Computed values

Crystal & Space group & measured & Method & Result \\
\hline
zircon-type ScPO4 & I41/amd & - & HSE03 & calculated E$_{g}$^dir 6.714 eV \\
Al (aluminum) & - & volume 16.41 Å³/atom (diffraction) & BEEF-vdW & mean atomic volume 16.3 Å^3/atom \\
LiIn$_{3}$ & I4/mmm & - & AM05 & formation energy -0.16 eV/atom \\
Li2CaGeSe2S2 & Fmm2 & - & AM05 & mean atomic volume 21.0 Å^3/atom \\